First-principles data

DFT-r2SCAN predicts that CaAl2Si2-type BaCd2As2 (space group P-3m1, No. 164) has an ε_inf of 11.83, a lowest Γ-point optical vibrational wavenumber of 57 cm⁻¹ and a highest Γ-point phonon frequency including LO–TO splitting of 189 cm⁻¹.
DFT-PBEsol gives tin(II) monofluorophosphate (space group Cc, No. 9) a maximum longitudinal piezoelectric stress coefficient of 0.59 C m⁻², a piezoelectric d coefficient for hydrostatic loading of 43.9 pC/N and a max. k_t² of 32.2 %.
r²SCAN+rVV10 gives NaAs4O6Br (space group C2/m, No. 12) a net spin moment of 0.00 μ_B/atom.
DFT-PBEsol predicts that magnesium azide (space group P6_3/m, No. 176) has a net spin moment of 0.00 μ_B/atom.
DFT-r2SCAN predicts that CsHfF5 (space group Cm, No. 8) (remark: without LO-TO splitting) has a maximum zone-center phonon frequency (no LO-TO splitting) of 583 cm⁻¹.
DFT-HSE06 gives alpha-germanium monoselenide (space group Pnma, No. 62) a theoretical bandgap energy of 1.12 eV. Measurements on it find a band gap of 1.08 eV (powder, optical reflectance).
r²SCAN with independent particles and HSE06's gap, at long wavelengths predicts that MgAsS3 (space group C2/m, No. 12) has an independent-particle birefringence Δn in the long-wavelength limit of 0.321 and a long-wavelength refractive index (IPA) of 2.35.
DFT-r2SCAN gives cubic cadmium peroxide (space group Pa-3, No. 205) a mass density of 6.39 g/cm^3, a formation energy with respect to competing phases of 177 meV atom⁻¹ and a crystal binding energy relative to isolated atoms of 2.92 eV atom⁻¹.
PBEsol, harmonic gives beryllium sulphide (space group P6_3mc, No. 186) a PBEsol frequency of the lowest zone-center optical mode (imaginary given as negative) of 119 cm⁻¹, a PBEsol maximum zone-center phonon frequency without the nonanalytic term of 648 cm⁻¹, a lowest cell-doubling zone-boundary phonon frequency from PBEsol (imaginary frequencies given as negative) of 69 cm⁻¹, a most negative phonon frequency (PBEsol, 0 if no imaginary modes) of 0 cm⁻¹, a highest phonon frequency calculated with PBEsol of 667 cm⁻¹ and a PBEsol mean phonon frequency ⟨ω⟩ of 406 cm⁻¹.
DFT-r2SCAN predicts that BaZnPF (space group P4/nmm, No. 129) (remark: without LO-TO splitting) has a maximum zone-center phonon frequency (no LO-TO splitting) of 320 cm⁻¹.
DFT-r2SCAN gives Nb3Os (space group Fm-3m, No. 225) a mass density of 11.65 g/cm^3, a formation energy with respect to competing phases of 17 meV atom⁻¹, a crystal binding energy relative to isolated atoms of 7.15 eV atom⁻¹ and a N(EF) of 0.46 per eV per atom. Measurements on Nb3Os (Pm-3n) find a density of 11.59 g/cm³.
DFT-r2SCAN gives Ho2CF2 (space group P-3m1) a formation enthalpy of -2.75 eV atom⁻¹.